Formula, Symmetry, System, Method, Remark, Result, expt.
InGaZnO4, R3m, "Sn substituting for Ga, 1 in 4", DFT (PBEsol), -, unit-cell parameter a 3.361 Å; unit-cell parameter c 25.96 Å; mean distance between the dopant and its 5 nearest neighbours 2.035 Å; change in average atomic volume 3.668 %, -
Sc4In2AlN7, R3m, "neutral In vacancy (site 2 of 2), 42-atom cell", DFT (PBEsol), "doubtful: the moment doesn't fit the electron count, so bands are partly filled on this k-mesh", total spin magnetic moment of the cell 1.39 μB; largest atomic spin magnetic moment 0.286 μB, -
ordered Sr0.5Ca0.5Zr0.5Ti0.5O3, "I-4, tetragonal", -, DFT (PBE), doubtful: the cell and its end members may not have kept one structure, energy relative to the composition-weighted average of Sr2ZrTiO6 and Ca2ZrTiO6 in their I4/m forms 2.593 meV/atom, -
MgCd4HgS6, Cm, -, DFT (PBEsol), -, ΔE_f -0.68 eV per atom, -
yttrium nickel borocarbide, "I4/mmm, tetragonal", "neutral boron-on-nickel antisite defect, 30-atom cell, from the pure elements", DFT (PBE), -, ΔE_f 1.67 eV, -
Ba2HfTaO6, "P4/mmm, tetragonal", -, DFT (PBEsol), doubtful: it includes the strain energy of another functional's geometry, ΔE_f -3.33 eV per atom, -
boron arsenide, "P-6m2, hexagonal", "atomically thin sheet, 4 layers", rev-vdW-DF2, -, average nearest-neighbor distance ⟨d_NN⟩ 1.956 Å; geometric thickness (center to center of the outermost atoms) 11.11 Å; mean interlayer spacing ⟨d⟩ 3.687 Å, -
ordered PbGe0.5Si2.5, "Cmm2, orthorhombic", -, r2SCAN meta-GGA, -, N(E) within ~0.4 eV of E_F 0.064 states/eV per atom, -
ordered Al0.5Ga0.5BP2, "P-42m, tetragonal", -, DFT (PBE), -, K_0 109 GPa, -
CsGaS2-mC16(100), -, 10.7 Å film, PBE+D3(BJ), doubtful: it includes the strain energy of another functional's geometry, surface energy σ 0.29 J m⁻², -
ZrSn3S8, P2/m, "sheet, 2 layers", PBE+D3(BJ), -, cleavage energy E_cl 0.35 J m⁻², -
wurtzite Si0.5Ge0.5, -, -, DFT (PBEsol), -, unit-cell parameter a 3.913 Å; unit-cell parameter c 6.460 Å; volumetric mass density 3.905 g cm⁻³; average nearest-neighbor distance ⟨d_NN⟩ 2.401 Å; smallest separation between two non-hydrogen atoms 2.401 Å, -
Sb4SSeTe4, Pm, "sheet, 1 layer", PBE+D3(BJ), doubtful, ionisation energy 5.55 eV, -
Ti2CN(10-10), "R-3m, rhombohedral", 5.2 Å film, PW91, doubtful: it includes the strain energy of another functional's geometry, surface energy σ 3.72 J m⁻², -
K3Cl2Br(001), "Immm, orthorhombic", 13.8 Å film, DFT (PBE), -, CBM depth below vacuum 1.45 eV, -
TiSn2S6, "C2/m, monoclinic", "atomically thin sheet, 1 layer", GLLB-SC, -, calculated band gap E_g 1.43 eV, -
1T-TiSe2, P-3m1, -, PBE+D3(BJ), -, ΔE_f -1.13 eV per atom, -
CuSnO2, -, sheet, DFT (PBEsol), -, magnetization M 0.08 μB per atom, -
GaAlGeO5, "Pc, monoclinic", "neutral germanium-on-gallium antisite defect (6-fold site), 32-atom cell, from the pure elements", DFT (PBE), -, ΔE_f 2.32 eV, -
LaAu, Pm-3m, "(110) surface, 10.5 Å film", DFT (PBEsol), -, WF 2.92 eV, -
sodium yttrium chloride(11-20), "R-3, rhombohedral", 3.5 Å film, r2SCAN meta-GGA, doubtful: it includes the strain energy of another functional's geometry, surface energy σ 0.25 J m⁻², -
ZrMoSe4, "P-6m2, hexagonal", "tellurium atom occupying a selenium lattice site (next to 3 Zr), 1 in 16", rVV10, "doubtful: the average over energy may be far from the value at the Fermi level itself, and can even change the other way", N(E) within ~0.4 eV of E_F 0.292 states/eV per atom, -
Mn2NiZn(110), "P4/mmm, tetragonal", 4.1 Å film, SevenNet-0 (machine-learned potential), -, surface energy σ 1.48 J m⁻², -
baddeleyite (zirconium dioxide), -, -, rigid-ion Morse (force field), -, volume 11.8 Å3/atom, "volume = 11.73 Å³/atom (298 K, diffraction)"